Simulation summary

Calculations on substitutional aluminum (Al_Ge) in Ge-IV (1 of 32 replaced) with GFN1-xTB (tight binding) yield a mean density of states in a window of roughly ±0.4 eV centred on EF of 0.226 states/eV per atom.
Calculations on BaCd2P2 (P-3m1) with r2SCAN yield a lattice parameter along the a axis of 4.423 Å and a lattice constant c of 7.599 Å. As measured, BaCd2P2 (P-3m1) has a = 4.402 Å (powder, Guinier X-ray diffraction).
Calculations on Sc3B5As7P (Pm, no. 6) with PET-OMat-S (machine-learned potential) yield a cell volume per atom of 17 Å3/atom.
Calculations on an isolated sheet of Bi2Sb2STe5 (Pm, no. 6) (2 layers thick) with PBE+D3(BJ) yield a cleavage energy of 0.4 J/m².
With PBEsol, we obtain for the (010) Ta3CN2 surface (Amm2, no. 38) (4.6-Å-thick slab) a surface energy σ of 3.6 J/m².
With PBEsol, we obtain for Zr3SnC4 (P-43m) a B0 of 144 GPa.
With HSE03, we obtain for the (11-20) In2PAs surface (P3m1, no. 156) (6.4-Å-thick slab) an electron affinity (EA) of 4.0 eV.
Calculations on the (10-10) Ge3Si surface (P63mc, no. 186) (H-terminated 13.7 Å slab) with rev-vdW-DF2 yield an IP of 4.0 eV.
With EAM (force field), we obtain for the (111) L12 NiFe3 surface (Pm-3m, no. 221) (6.0-Å-thick slab) a surface energy σ of 1.6 J/m².
Calculations on a substitutional zinc impurity at the gallium site (Zn_Ga) in AlGaIn2O6 (R3, no. 146) (1 of 4 replaced) with PBE yield a largest atomic spin magnetic moment of 0.079 μB.
Calculations on a neutral sulfur monovacancy (V_S) (next to 2 Mo and 1 Nb) in Mo2WNbS8 (Pmm2, no. 25) (24-atom supercell, elemental reference states) with optB88-vdW (remark: doubtful: it includes the strain energy of another functional's geometry) yield a formation energy of 2.9 eV.
With optB88-vdW, we obtain for a neutral gold-on-potassium antisite (Au_K) in AuKF4 (I4/mcm, no. 140) (24-atom supercell, elemental reference states) (remark: doubtful: it includes the strain energy of another functional's geometry) a formation energy of 6.3 eV.
Calculations on the (010) surface of SnSi3CGe3 (Cm) (5.8 Å film) with PBEsol yield an average distance from each atom to its closest neighbor of 2.183 Å, a slab thickness between the outermost nuclei of 4.699 Å and a shortest interatomic distance of 1.790 Å.
Calculations on the (110) GaSb surface (8.6-Å-thick slab) with LDA yield a surface energy σ of 0.6 J/m².
Calculations on a sheet of PbGeS3 (P21/c) (1 layer) with HSE06@PBE yield an IP of 6.4 eV.
Calculations on PtIrO4 (Cmmm, no. 65) with PBE+rVV10L yield a mean density of states in a window of roughly ±0.2 eV centred on EF of 0.701 states/eV per atom.